Computed values

| formula | symmetry | system | theory | calculated minimum vertical band gap [eV] | measured |
|---|---|---|---|---|---|
| wurtzite zinc telluride | P6₃mc | +2.4% [11-20]/[0001] shear strain | HSE | 2.243 | ZnTe (P63mc): band gap = 2.3 eV (nanostructure, micro-photoluminescence of single nanowires at room temperature) |